Simulation summary

formula & symmetry & system & method & remark & result & measured \\
\hline
Na6OTe2 & P-3m1, No. 164 & - & DFT-r2SCAN & - & unit cell dimension a 6.813 angstrom; lattice constant c 5.200 angstrom & - \\
AgGa3Al & P6_3mc, No. 186 & - & DFT-r2SCAN & - & unit cell dimension a 2.971 angstrom; lattice constant c 22.21 angstrom & - \\
Au6In & R-3, No. 148 & - & DFT-PBEsol & - & unit cell dimension a 12.23 angstrom; density 17.43 g/cm3; mean nearest-neighbor separation 2.813 angstrom; mean bond length at the In site for 8-fold coordination 2.888 angstrom & - \\
HfTa5C6 & C2/m, No. 12 & - & DFT-r2SCAN & - & unit cell dimension a 5.501 angstrom; lattice parameter b 9.515 angstrom; lattice constant c 5.493 angstrom & - \\
V6MoAl & Amm2, No. 38 & substitutional Si impurity at the Al site, 1 in 4 & DFT-r2SCAN & - & unit cell dimension a 4.216 angstrom; lattice parameter b 6.056 angstrom; lattice constant c 8.524 angstrom; mean dopant–neighbour distance over the 14 closest atoms 2.763 angstrom; relative change in mean atomic volume -0.714 % & - \\
Mg2LaNbN4 & Pmn2_1, No. 31 & substitutional Ce impurity at the La site, 1 in 4 & DFT-PBEsol & - & unit cell dimension a 7.340 angstrom; lattice parameter b 5.971 angstrom; lattice constant c 5.389 angstrom; mean dopant–neighbour distance over the 4 closest atoms 2.344 angstrom; relative change in mean atomic volume -0.448 % & - \\
Mg2Au4AgZn & P4/mmm, No. 123 & substitutional Cu impurity at the Mg site (14-fold site), 1 in 8 & DFT-r2SCAN & doubtful: the k-mesh, or the interpolation on it, may be too coarse & unit cell dimension a 4.303 angstrom; lattice constant c 7.234 angstrom & - \\
spinel zinc gallium oxide & Fd-3m, No. 227 & substitutional Ge impurity at the Zn site, 1 in 4 & DFT-r2SCAN & - & unit cell dimension a 8.410 angstrom; mean dopant–neighbour distance over the 4 closest atoms 2.097 angstrom; relative change in mean atomic volume 2.989 % & - \\
CaAl2O4 (calcium monoaluminate) & P2_1/m, No. 11 & substitutional P impurity at the Al site (site 1 of 2), 1 in 8 & DFT-HSE06 & - & unit cell dimension a 5.664 angstrom; lattice parameter b 3.848 angstrom; lattice constant c 7.044 angstrom; mean dopant–neighbour distance over the 6 closest atoms 2.099 angstrom; relative change in mean atomic volume 4.590 % & - \\
Mg2Hg3Zn2Te7 & P1, No. 1 & - & DFT-r2SCAN & - & unit cell dimension a 4.532 angstrom; lattice parameter b 10.11 angstrom; lattice constant c 11.10 angstrom & - \\
K2NbSnO6 & Fm-3m, No. 225 & substitutional As impurity at the Sn site, 1 in 4 & DFT-r2SCAN & - & unit cell dimension a 8.014 angstrom; mean dopant–neighbour distance over the 6 closest atoms 1.871 angstrom; relative change in mean atomic volume -2.542 % & - \\
AgHg2GaTe4 & I-42m, No. 121 & - & DFT-r2SCAN & - & unit cell dimension a 6.468 angstrom; lattice constant c 12.64 angstrom & - \\
SrAg2Zn2 & P4/nmm, No. 129 & - & DFT-r2SCAN & - & unit cell dimension a 4.519 angstrom; lattice constant c 10.62 angstrom; density 6.644 g/cm3; mean nearest-neighbor separation 2.782 angstrom; minimum distance between any two atoms 2.596 angstrom & - \\
Sr3Zn2Al7 & C2/m, No. 12 & - & DFT-r2SCAN & - & unit cell dimension a 10.01 angstrom; lattice parameter b 5.781 angstrom; lattice constant c 9.495 angstrom & - \\
CaLaPt4In2 & P-6m2 & - & DFT-r2SCAN & - & unit cell dimension a 4.604 angstrom; lattice constant c 9.227 angstrom; density 11.65 g/cm3; mean nearest-neighbor separation 2.837 angstrom; minimum distance between any two atoms 2.744 angstrom & - \\
ScIn2Te4 & C2/m, No. 12 & - & r2SCAN+D3(BJ) & - & unit cell dimension a 7.485 angstrom; lattice parameter b 4.328 angstrom; lattice constant c 14.93 angstrom; density 5.477 g/cm3; mean nearest-neighbor separation 2.855 angstrom; mean bond length at the Te site for 3-fold coordination 2.875 angstrom & - \\
alpha-HGaO2 & Pnma & - & DFT-HSE06 & - & unit cell dimension a 9.785 angstrom; lattice parameter b 2.972 angstrom; lattice constant c 4.529 angstrom; density 5.181 g/cm3; mean nearest-neighbor separation 1.399 angstrom; minimum distance between any two atoms 0.990 angstrom & a = 9.782, b = 2.971, c = 4.519 Å (303 K, diffraction, on the paper's own axes), density 5.23 g/cm³ (orthorhombic, 298 K) \\
CdTiO3 (cadmium titanium oxide) & Pmc2_1, No. 26 & substitutional Zr impurity at the Ti site, 1 in 8 & DFT-r2SCAN & - & unit cell dimension a 7.701 angstrom; lattice parameter b 5.340 angstrom; lattice constant c 5.473 angstrom; mean dopant–neighbour distance over the 6 closest atoms 2.081 angstrom; relative change in mean atomic volume 2.115 % & - \\
Rb2AuBi & Cmcm & Ba substituting for Rb, 1 in 16 & DFT-r2SCAN & - & unit cell dimension a 11.20 angstrom; lattice parameter b 7.996 angstrom; lattice constant c 7.164 angstrom; mean dopant–neighbour distance over the 15 closest atoms 4.114 angstrom; relative change in mean atomic volume 0.309 % & - \\
1T-PtS2 & P-3m1 & Bi substituting for S, 1 in 18 & r2SCAN+D3(BJ) & - & unit cell dimension a 3.578 angstrom; mean dopant–neighbour distance over the 3 closest atoms 2.713 angstrom & - \\
SrPt4Ga2 & P4_2/mnm, No. 136 & - & DFT-r2SCAN & - & unit cell dimension a 7.870 angstrom; lattice constant c 4.002 angstrom; density 13.50 g/cm3; mean nearest-neighbor separation 2.625 angstrom; minimum distance between any two atoms 2.554 angstrom & - \\
Zn2Sn2AsSb3 & C2, No. 5 & - & DFT-r2SCAN & - & unit cell dimension a 13.86 angstrom; lattice parameter b 6.214 angstrom; lattice constant c 6.206 angstrom & - \\
Sr6AuN & C2/m, No. 12 & substitutional C impurity at the N site, 1 in 4 & DFT-r2SCAN & - & unit cell dimension a 7.352 angstrom; lattice parameter b 12.73 angstrom; lattice constant c 7.199 angstrom; mean dopant–neighbour distance over the 6 closest atoms 2.721 angstrom; relative change in mean atomic volume 1.188 % & - \\
BaCuBiTe3 & P-1, No. 2 & substitutional Pb impurity at the Bi site, 1 in 6 & DFT-r2SCAN & - & unit cell dimension a 4.427 angstrom; lattice parameter b 9.727 angstrom; lattice constant c 9.828 angstrom; mean dopant–neighbour distance over the 6 closest atoms 3.218 angstrom; relative change in mean atomic volume 0.696 % & - \\